HfO2 [Pmn2_1] (shear strain of +2.25% between the [100] and [010] directions) was studied in HSE06, where its theoretical energy band gap equals 5.48 eV. In the lab, unstrained HfO2 (phase not stated) shows a band gap of 5.6 eV. Al8C2S7O [Cm] (+1.5% biaxial (010) strain at constant perpendicular cell length) was studied in DD-RSH-CAM, where its theoretical energy band gap equals 3.52 eV. C34H26 [P-1] was studied in HSE06+D3(BJ), where its theoretical energy band gap equals 2.32 eV. W2SnTe4Se2 [P3m1] was studied in HSE06, where its theoretical energy band gap equals 0.00 eV. TiCuAu [P6/mmm] was studied in WC, where its theoretical energy band gap equals 0.00 eV. Within HSEsol, ZrHf3Si3Ge [Pm] is found to have a theoretical energy band gap of 0.00 eV. Within HSE06, stannite-type Cu2CdSnTe4 is found to have a theoretical energy band gap of 0.70 eV. Within HSE06, SrAg5 [F-43m] is found to have a theoretical energy band gap of 0.00 eV. Within r²SCAN, YTeS [Cm] (constrained to the YSeS lattice) is found to have a theoretical energy band gap of 1.26 eV. Within HSE06, Cu7Sn3 [C2/m] is found to have a theoretical energy band gap of 0.00 eV. chalcopyrite CuAlTe2 ((001) biaxial strain, ε = -3%) was studied in HSE06, where its theoretical energy band gap equals 2.23 eV. As measured, unstrained CuAlTe2 (I-42d) has a band gap of 2.06 eV. Within r2SCAN+rVV10, GaB2N2As [Fmm2] (constrained to the AlB2N2As lattice) is found to have a theoretical energy band gap of 0.77 eV.